compound & symmetry & case & measured & theory & result \\
\hline
orthorhombic InMoO$_4$ & Cmmm, orthorhombic & - & - & r2SCAN & lattice constant a 6.659 Å; lattice constant b 6.790 Å; lattice constant c 3.208 Å; density 6.292 g/cm³; mean distance to the nearest neighbour 1.980 Å \\
K2CaSnO4 & P2/m & - & - & r2SCAN & lattice constant a 5.851 Å; lattice constant b 3.340 Å; lattice constant c 6.437 Å; density 4.170 g/cm³; mean distance to the nearest neighbour 2.292 Å; β of the conventional cell 107.7 ° \\
SrTaNO2 & Pmc21 & -1% uniaxial strain along [010] & - & HSE06 & lattice constant a 3.984 Å; lattice constant b 5.709 Å; lattice constant c 5.773 Å; density 7.957 g/cm³; mean distance to the nearest neighbour 2.081 Å; shortest distance from Ta to its first shell of neighbours 1.887 Å \\
orthorhombic Bi$_2$SbZr$_3$ & Cmcm, orthorhombic & ε_[010] = -3%, uniaxial & - & r2SCAN & lattice constant a 3.898 Å; lattice constant b 10.40 Å; lattice constant c 14.45 Å; density 9.228 g/cm³; mean distance to the nearest neighbour 2.926 Å; shortest distance from Bi to its first shell of neighbours 2.899 Å \\
orthorhombic NaO$_3$Sb & Cmcm, orthorhombic & ε_[010] = -2%, uniaxial & unstrained NaO3Sb (brizziite, R-3): density 4.82 g/cm³ (specific gravity) & r2SCAN & lattice constant a 7.643 Å; lattice constant b 7.563 Å; lattice constant c 7.794 Å; density 5.683 g/cm³; mean distance to the nearest neighbour 2.042 Å; shortest distance from Sb to its first shell of neighbours 1.949 Å \\
monoclinic FePt$_5$ & C2/m, monoclinic & -1% biaxial strain parallel to (100) & - & PBEsol & lattice constant a 12.13 Å; lattice constant b 2.708 Å; lattice constant c 5.423 Å; density 19.74 g/cm³; mean distance to the nearest neighbour 2.681 Å; shortest distance from Fe to its first shell of neighbours 2.684 Å \\
BaSrCuAsO & Pm & Pm order with 64% unlike pairs & - & HSE06 & lattice constant a 6.861 Å; lattice constant b 4.144 Å; lattice constant c 8.541 Å; density 5.455 g/cm³; mean distance to the nearest neighbour 2.345 Å \\
Ti4MoCu3 & P4/mmm & - & - & r2SCAN & lattice constant a 3.134 Å; lattice constant c 12.07 Å; density 6.698 g/cm³; mean distance to the nearest neighbour 2.674 Å \\
CoCu2 & P-3m1 & - & - & PBEsol & lattice constant a 2.478 Å; lattice constant c 6.208 Å; density 9.359 g/cm³; mean distance to the nearest neighbour 2.478 Å; shortest distance from Cu to its first shell of neighbours 2.478 Å; longest distance from Cu to its first shell of neighbours 2.534 Å \\
orthorhombic C$_6$H$_{15}$Cl$_3$CuN$_2$O & Pna2$_1$, orthorhombic & under 1 GPa pressure & C6H15Cl3CuN2O (Pna21): a = 15.847, b = 7.682, c = 8.976 Å (93 K, diffraction, on the paper's own axes) & rVV10 & lattice constant a 15.79 Å; lattice constant b 7.394 Å; lattice constant c 8.837 Å; density 1.939 g/cm³; mean distance to the nearest neighbour 1.240 Å; shortest distance from O to its first shell of neighbours 0.997 Å \\
monoclinic Cl$_4$H$_2$Si$_2$ & P2$_1$/c, monoclinic & ε_[001] = +1.5%, uniaxial & - & r2SCAN+rVV10 & lattice constant a 6.977 Å; lattice constant b 6.420 Å; lattice constant c 8.429 Å; density 1.828 g/cm³; mean distance to the nearest neighbour 1.763 Å; shortest distance from H to its first shell of neighbours 1.475 Å \\
trigonal C$_6$Si$_3$Ti$_2$V & P3m1, trigonal & ε_[11$\bar{2}$0] = -1%, uniaxial & - & r2SCAN & lattice constant a 3.164 Å; lattice constant c 15.88 Å; density 3.678 g/cm³; mean distance to the nearest neighbour 1.918 Å; shortest distance from Si to its first shell of neighbours 1.885 Å; longest distance from Si to its first shell of neighbours 1.922 Å \\